Simulation summary

Crystal	Space group	System	Method	Remark	Result	experiment
FeBC	No. 186	on the lattice of OsBC	LAK	-	magnetic moment per atom 1.00 μB per atom	-
MgCdCl₄	-	isolated sheet, +2% uniaxial strain in its plane, at right angles to a shortest lattice vector	DFT-HSE06	-	ionization potential 8.80 eV	-
Ni₈SiGe₃	No. 187	-	SevenNet-l3i5 (machine-learned potential)	-	ΔEf -0.36 eV/atom	-
NaLi₇O₄	No. 215	+3% shear strain between [110] and [001]	HSE06@PBE	-	calculated electronic band gap 6.03 eV	-
K2TaSbO6	Fm-3m	-	DFT-PBEsol	doubtful	calculated electronic band gap 2.55 eV	-
YGa2BN4	P3m1	-	DFT-PBE	-	electron effective mass 0.22 m_0	-
WMo3S6Se2	Cm	at 6 GPa	DFT-PBE	-	directional harmonic mean hole mass ⟨1/mh*⟩⁻¹ 0.621 m_0	-
Os	P63/mmc	-	DFT-r2SCAN	without LO-TO splitting	highest phonon wavenumber at q = 0 (without LO–TO splitting) 220 cm^-1	-
ZrSn₂GeSi₂N₈	No. 6	-4.5% uniaxial strain along [001]	DFT (LDA)	-	energy relative to the unstrained structure 3.777 meV per atom; uniaxial tensile stress (negative in compression) -1.448 GPa	-
NaCl-type potassium iodide	-	at 4.5 GPa	DFT-PBEsol	-	electron effective mass 0.46 m_0	KI (Fm-3m) at ambient pressure: electron mass 0.4 m_e (band mass, cyclotron resonance)
TiGeSi	No. 15	-	DFT-r2SCAN	-	electronic DOS in a window of about ±0.2 eV centered on the Fermi energy 0.338 states/eV per atom	-
Sb3V3N8	Pm	-	PET-OMAD-S (machine-learned potential)	-	lowest optical phonon frequency at Γ (imaginary shown as negative) 59.03 cm^-1	-
Li₄OI₂	-	isolated sheet	DFT-HSE06	-	ionization potential 6.69 eV	-
Ba2MgB6O12	R-3	-	DFT-PBE	-	volume 12.0 Å³ per atom	volume 11.57 Å³/atom (293 K, diffraction)
Gd₂LaRu₈C₆	No. 69	-	PBE+U	-	maximum local spin moment 6.930 μB	-
ZnSnO₂	No. 99	-	LDA+U	doubtful	electron effective mass 0.32 m_0	-
titanic chloride	No. 13	-1.6% biaxial strain in the (001) plane	PET-MAD-S 1.6+D3(BJ) (machine-learned potential)	-	energy relative to the unstrained structure 1.076 meV per atom; average in-plane stress (tensile positive) -0.458 GPa	-
Ni₂AuSn	No. 63	-2.4% uniaxial strain along [100]	DFT-PBE	-	electronic DOS in a window of about ±0.2 eV centered on the Fermi energy 0.549 states/eV per atom	-
rutile stannic oxide	No. 136	+2% biaxial strain in the (110) plane	DFT-PBEsol	without LO-TO splitting	highest phonon wavenumber at q = 0 (without LO–TO splitting) 708 cm^-1	unstrained SnO2 (rutile, P42/mnm): highest zone-centre phonon 776 cm⁻¹ (single crystal, B2g, Raman)
Li₂HfWO₆	No. 146	-3% uniaxial strain along [0001]	SevenNet-0 (machine-learned potential)	-	volume 11.0 Å³ per atom	-
NaSb	No. 123	-	DFT-PBEsol	-	volume 25.2 Å³ per atom	NaSb (P21/c): volume 29.80 Å³/atom (diffraction)
FeRu3Zn2Pb2	I4mm	-	DFT-PBE	-	DOS at the Fermi level 0.883 states/eV per atom; spin polarization around the Fermi energy -48.05 %; maximum local spin moment 2.582 μB	-
SnSi₄C₅	No. 44	-	GFN1-xTB (tight binding)	without LO-TO splitting	highest phonon wavenumber at q = 0 (without LO–TO splitting) 871 cm^-1	-
calcium difluoride	No. 225	+1% biaxial strain in the (001) plane	DFT-PBE	-	electron effective mass 0.55 m_0	-
wurtzite carborundum	-	started as wurtzite	PBEsol+D3	doubtful: it includes the strain energy of another functional's geometry	energy relative to the P3m1 phase 3.54 meV per atom	-
Pd3Al7	Im-3m	-	MACE-MPA-0 (machine-learned potential)	-	ΔEf -0.54 eV/atom	-
Cu₂In₃	No. 12	at 2.5 GPa	DFT-PBEsol	-	electronic DOS in a window of about ±0.2 eV centered on the Fermi energy 0.344 states/eV per atom	-
AlB₃As₄	No. 44	at 1.5 GPa	rev-vdW-DF2	doubtful: the average over energy may be far from the value at the Fermi level itself, and can even change the other way	electronic DOS in a window of about ±0.4 eV centered on the Fermi energy 0.160 states/eV per atom	-
Mn₂NF	No. 166	-	DFT-r2SCAN	not the ground state; doubtful	volume 11.9 Å³ per atom	-
CuAu-ordered Ga₂AsSb	No. 115	-	DFT-r2SCAN	without LO-TO splitting	highest phonon wavenumber at q = 0 (without LO–TO splitting) 245 cm^-1	-
rock-salt zinc(II) oxide	No. 225	+2% biaxial strain in the (111) plane	GW (G0W0@LDA)	-	calculated minimum direct band gap 2.885 eV	unstrained ZnO (P63mc): band gap 3.2 eV (bulk)
MnHfO₃	No. 161	-	DFT-PBEsol	not the ground state; doubtful	directional harmonic mean hole mass ⟨1/mh*⟩⁻¹ 3.425 m_0	-